| Formula | Space group | Case | Theory | Result | expt. |
|---|---|---|---|---|---|
| alpha-cristobalite SiO2 | P41212 | +1.2% uniaxial strain along [100] | DFT-PBE | electron effective mass m* 0.78 mₑ | SiO2 (amorphous): electron mass = 0.5 m_e (film, tunnelling effective mass, thermally grown thin oxide, Fowler-Nordheim tunnelling) |
| Co₂Hf | Fd3̄m, #227 | - | DFT (r2SCAN) | D(E) averaged from about 0.2 eV below to about 0.2 eV above EF 0.481 states/eV per atom; spin polarization around the Fermi energy 2.45 %; highest spin moment of any atom 1.222 μB | - |
| Sr2CuWO6 | I4/m | +3% uniaxial strain along [100] | DFT-PBE | mean atomic volume 12.9 Å^3/atom | unstrained Sr2CuWO6 (I4/m): volume = 12.40 Å³/atom (diffraction) |
| Hf2S2SeTe | P3m1 | - | PBE+D3(BJ) | ΔHf -1.20 eV atom⁻¹ | - |